First-principles data

r2SCAN+SOC predicts that WMoGe2Si2 [Amm2] has an E_f of -0.15 eV atom⁻¹. DFT (LDA) gives cadmium diarsenide [I4_122] (biaxial ε_∥ = -3%, (001) plane) a mean atomic volume of 23.3 Å^3/atom. r2SCAN+D4 gives potassium copper chloride (KCuCl2) [I-42d] (biaxial ε_∥ = -1.5%, (001) plane) a strain energy per atom of 2.053 meV per atom and an average of the two in-plane principal stresses (tension taken as positive) of -0.928 GPa. SevenNet-l3i5 (machine-learned potential) gives barium hafnium zirconium oxide (Ba3Hf2ZrO9) [Cmmm] a K_0 of 155 GPa. SCAN predicts that cubic MoBaO3 has an E_f of -2.68 eV atom⁻¹. When it is measured, the formation enthalpy is -1227 kJ/mol (give or take 0.031, at 298 K, by bomb calorimetry and emf). PET-OMAD-S+D3(BJ) (machine-learned potential) gives Pt2ZrS2Se4 [Cm] (remark: without LO-TO splitting) a highest-frequency Γ mode without LO–TO splitting of 355 1/cm. r2SCAN+rVV10 predicts that Ba2MnZn2As2O2 [I4/mmm] (+1% biaxial strain in the (001) plane, other dimensions held) has a density of states within about 0.2 eV of the Fermi energy of 0.052 states/eV per atom, an electron spin polarization in an energy window around E_F of 45.29 %, a largest on-site spin moment of 4.191 μB, a strain energy per atom of 2.509 meV per atom and an average of the two in-plane principal stresses (tension taken as positive) of 2.068 GPa. OFR2 gives Nb2O5 [Pmmn] a theoretical E_g of 2.33 eV. When Nb2O5 (amorphous) is measured, the band gap is 3.4 eV. DFT-HSE06 gives SrNi intermetallic [P6_3/mmc] an E_f of 0.08 eV atom⁻¹. DFT-r2SCAN predicts that rubidium scandium bromide (Rb3ScBr6) [R-3] has an ε_s of 6.2. DFT-HSE06 gives NiIn2 intermetallic [P4/mmm] (remark: doubtful: it includes the strain energy of another functional's geometry) an E_f of -0.18 eV atom⁻¹. DFT-HSE06 gives Y4SeS3Te2 [C2] a mean atomic volume of 30.7 Å^3/atom. DFT (LDA) predicts that scandium nickel silicide (ScNi2Si2) [I4/mmm] has a density of states within about 0.2 eV of the Fermi energy of 0.691 states/eV per atom. optB88-vdW gives lead manganese iodide (PbMn2I6) [C2/m] a net spin moment of 1.11 μB/atom. OFR2 gives Nb4Mo [I4/m] (+1% biaxial strain in the (001) plane) a density of states within about 0.2 eV of the Fermi energy of 1.107 states/eV per atom, a strain energy per atom of 2.190 meV per atom and an average of the two in-plane principal stresses (tension taken as positive) of 2.644 GPa. DFT-PBEsol gives Cu7Al intermetallic [P-6m2] an electron-phonon resistivity at 300 K of 3.6 micro-ohm cm.